Simulation summary

Cu$_{2}$IBr (P$\bar{4}$m2, no. 115), temperature: 300, carriers: holes, doping: 19
functional: derived from HSE06 and from r²SCAN's bands with HSE06's correction to the gap (with spin-orbit coupling)
calculated SOC-corrected band gap: 2.24 eV

cubic CdS (F$\bar{4}$3m, no. 216)
functional: derived from HSE06 and from r²SCAN's bands fitted to HSE06's (with spin-orbit coupling)
calculated SOC-corrected band gap: 2.08 eV
experiment: band gap = 2.42 eV (sphalerite, 298 K)

MgBeGeSe$_{4}$ (I$\bar{4}$, no. 82), temperature: 300, carriers: holes, doping: 19
functional: derived from HSE06 and from r²SCAN's bands with HSE06's correction to the gap (with spin-orbit coupling)
calculated SOC-corrected band gap: 2.55 eV

CuZn$_{2}$AlS$_{4}$ (I$\bar{4}$2m, no. 121), temperature: 300, bands: hse06, carriers: holes, doping: 19
functional: derived from HSE06 and from r²SCAN's bands fitted to HSE06's (with spin-orbit coupling)
calculated SOC-corrected band gap: 3.01 eV

PtI$_{2}$ (C2/m, no. 12), temperature: 300, carriers: electrons, doping: 19
functional: r²SCAN's bands with HSE06's correction to the gap (with spin-orbit coupling)
calculated SOC-corrected band gap: 1.44 eV

BaPbTi$_{2}$O$_{6}$ (P4mm, no. 99), temperature: 300, bands: hse06, carriers: holes, doping: 19
functional: derived from HSE06 and from r²SCAN's bands fitted to HSE06's (with spin-orbit coupling)
calculated SOC-corrected band gap: 3.03 eV

Ba$_{4}$Hf$_{3}$PoO$_{12}$ (I4/m, no. 87), temperature: 300, carriers: holes, doping: 19
functional: r²SCAN's bands with HSE06's correction to the gap (with spin-orbit coupling)
calculated SOC-corrected band gap: 3.49 eV

sulvanite-type Cu$_{3}$NbS$_{4}$, temperature: 300, bands: hse06, carriers: electrons, doping: 19
functional: derived from HSE06 and from r²SCAN's bands fitted to HSE06's (with spin-orbit coupling)
calculated SOC-corrected band gap: 2.65 eV

NaSbSe$_{2}$ (C2/c, no. 15), gap: HSE06, wavelength: 589, thickness: 500
functional: HSE06 (with r²SCAN's spin-orbit coupling added)
calculated SOC-corrected band gap: 0.80 eV
calculated direct–fundamental bandgap difference ΔE$_{g}$ with spin-orbit coupling (SOC): 0.02 eV
experiment: NaSbSe2 (Fm-3m): band gap = 1.3 eV (298 K, approximate)

KHoS$_{2}$ (P6$_{3}$/mmc, no. 194), temperature: 300, carriers: holes, doping: 19
functional: derived from HSE06 and from r²SCAN's bands with HSE06's correction to the gap (with spin-orbit coupling)
remark: 4f levels left out
calculated SOC-corrected band gap: 3.14 eV

Ba$_{2}$ZnS$_{3}$ (Pnma, no. 62), temperature: 300, bands: hse06, carriers: holes, doping: 19
functional: derived from HSE06 and from r²SCAN's bands fitted to HSE06's (with spin-orbit coupling)
calculated SOC-corrected band gap: 2.91 eV
experiment: band gap = 3.18 eV (powder, optical absorption spectrum)

SnSe$_{2}$ (R$\bar{3}$m, no. 166), temperature: 300, bands: hse06, carriers: electrons, doping: 19
functional: derived from HSE06+D3 and from r²SCAN's bands fitted to HSE06's (with spin-orbit coupling)
calculated SOC-corrected band gap: 0.77 eV
experiment: SnSe2 (1T layered hexagonal (trigonal), P-3m1): band gap = 1.0 eV (optical absorption)

hexagonal ZnS, temperature: 300, bands: hse06, carriers: holes, doping: 19
functional: derived from HSE06 and from r²SCAN's bands fitted to HSE06's (with spin-orbit coupling)
calculated SOC-corrected band gap: 3.33 eV
experiment: band gap = 3.91 eV (2H, 2 K, gap at Gamma)

SmBiO2S (P3m1), temperature: 300, carriers: holes, doping: 19
functional: derived from HSE06 and from r²SCAN's bands with HSE06's correction to the gap (with spin-orbit coupling)
remark: 4f levels left out
calculated SOC-corrected band gap: 2.68 eV

spinel Mg$_{2}$GeO$_{4}$, temperature: 300, bands: hse06, carriers: electrons, doping: 19
functional: derived from HSE06 and from r²SCAN's bands fitted to HSE06's (with spin-orbit coupling)
calculated SOC-corrected band gap: 5.24 eV
experiment: Mg2GeO4 (spinel, Fd-3m): optical gap = 5.1 eV (film, spectroscopic ellipsometry)